At the DFT-PBEsol level, monoclinic Hf₂IrSi₂ (No. 12) (pressure: 4 GPa) shows a calculated E_gap of 0.00 eV.
At the DFT-HSE06 level, tetragonal TiSiO₄ (titanium orthosilicate) (No. 88) (uniaxial [110] strain of +1.5%) shows a calculated E_gap of 4.09 eV.
According to DFT-HSE06, rhombohedral KCd₂Hg₂Sb₃ (No. 166) (fixed KCd₂Hg₂As₃ cell) has a calculated E_gap of 0.00 eV.
According to HISS, rhombohedral Ni₃InSnS₂ (No. 166) ((0001)-plane biaxial strain: -0.75%) has a calculated E_gap of 0.00 eV.
According to DFT-HSE06, A-type Y2O3 (P-3m1) (-1.2% uniaxial strain along [1-100]) has a calculated E_gap of 5.78 eV. In the lab, unstrained Y2O3 (Ia-3) shows a band gap of 5.6 eV (approximate).
At the HSE03 level, monoclinic CoPd₅C₂ (No. 5) shows a calculated E_gap of 0.00 eV.
According to HSE06+D3, C2N2O6Se2 (C2/c) has a calculated E_gap of 4.97 eV.
At the DFT (LDA) level, trigonal BiGaTeO₆ (No. 149) shows a calculated E_gap of 2.36 eV. As measured, it has a band gap of 3.49 eV (298 K, UV-vis diffuse reflectance).
According to DFT-PBEsol, trigonal TaWSn₂S₈ (No. 156) (fixed TaWV₂S₈ cell) has a calculated E_gap of 0.00 eV.
According to rVV10, triclinic C₄H₈N₂O₂Se (No. 2) (uniaxial [010] strain of +3%) has a calculated E_gap of 2.22 eV.
At the DFT-r2SCAN level, ZrGeO4 (P4/nbm) (+2% biaxial strain in the (001) plane) shows a calculated E_gap of 3.80 eV.
According to DFT-HSE06, MgCd4SSe4 (R3m) (on the lattice of MgZn4SSe4) has a calculated E_gap of 2.24 eV.
According to SCAN0, CuPS3 (P42/mnm) has a calculated E_gap of 2.99 eV. Measurements on it find a band gap of 2.2 eV (298 K, UV-vis diffuse reflectance).
According to DFT-HSE06, chalcopyrite CuBS₂ (shear strain of +2.25% between the [110] and [001] directions) has a calculated E_gap of 2.76 eV. When CuBS2 (I-42d) is measured, the optical gap is 3.61 eV (at an unstated temperature, by diffuse reflectance, on a powder).
At the HSE06+D3(BJ) level, monoclinic In₂Ga₂Te₃S₃ (No. 8) shows a calculated E_gap of 0.98 eV.
According to SCAN+rVV10, tetragonal TlLiZnS₂ (No. 119) has a calculated E_gap of 2.15 eV.
At the DFT-HSE06 level, rhombohedral Ga₂Al₅P₄As₃ (No. 160) ((101̄0)-plane biaxial strain: +0.5%) shows a calculated E_gap of 1.86 eV.
According to DFT-HSE06, cubic NbIrCoCu (No. 216) has a calculated E_gap of 0.00 eV.
According to DD-RSH-CAM, orthorhombic Sn₃HfO₈ (No. 21) has a calculated E_gap of 5.86 eV.
At the HSE12 level, trigonal BiSbSe₂Te (No. 156) (fixed InSbSe₂Te cell) shows a calculated E_gap of 0.77 eV. Experimentally, unstrained BiSbSe2Te (alloy, R-3m) has a band gap of 0.26 eV (5 K, onset of infrared transmittance).
At the SCAN level, rhombohedral ZnAlSbS (No. 160) (fixed CdAlSbS cell) (remark: doubtful: the gap is so narrow that the bands may be crossed or inverted) shows a calculated E_gap of 0.09 eV.
At the DFT-HSE06 level, rhombohedral Mo₇Co₆ (No. 166) (uniaxial [11̄00] strain of +1.5%) shows a calculated E_gap of 0.00 eV.
At the DFT-r2SCAN level, monoclinic Mg₂Ge₃ZnS₆ (No. 10) (pressure: 9 GPa) shows a calculated E_gap of 0.00 eV.
At the DFT-PBEsol level, rhombohedral RbRhS₂ (No. 160) (fixed CsRhS₂ cell) shows a calculated E_gap of 0.93 eV.